Calculated properties

[r2SCAN] Hf1 O1 Se1 (space group P2₁3, #198): bulk modulus = 141 GPa
[r2SCAN+rVV10] Ga1 Li1 Po2 (space group I4̄2d, #122): bulk modulus = 27 GPa
[r2SCAN] Cs1 F6 La1 Pb1 (space group P3, #143): bulk modulus = 54 GPa
[r2SCAN+rVV10] Ga1 Pt2 Zn1 (space group P4/mmm, #123): bulk modulus = 209 GPa
[r2SCAN+U] Mg2CoTa2O8 (space group C2/c): bulk modulus = 156 GPa
[r2SCAN] Ga2 Hg1 Se3 (space group C2/m, #12): bulk modulus = 21 GPa
[r2SCAN] Sc2ZnN (space group Cmcm): bulk modulus = 115 GPa
[PBEsol] Sc8C2N3 (space group C2/m): bulk modulus = 130 GPa
[r2SCAN] Cu1 Ge1 N1 O1 (space group Pmc2₁, #26): bulk modulus = 79 GPa
[r2SCAN+rVV10] SrYScTe4 (space group P2/m): bulk modulus = 36 GPa
[r2SCAN+U] BaY2CoO5 (space group P21/c): bulk modulus = 137 GPa
[r2SCAN] V8AlC4 (space group C2/m): bulk modulus = 215 GPa
[r2SCAN] HfSi (hafnium monosilicide) (space group Cmcm, #63): bulk modulus = 161 GPa
[r2SCAN] Gd₂Ti₂O₇ (gadolinium titanate) (space group Fd3̄m, #227): bulk modulus = 202 GPa; vs observed: bulk modulus 176 GPa (high-pressure X-ray diffraction)
[PBEsol] sinoite (disilicon dinitride oxide): bulk modulus = 125 GPa
[r2SCAN+rVV10] HP-bismuth oxide: bulk modulus = 52 GPa; vs observed: bulk modulus 32.8 GPa (equation of state from high-pressure diffraction)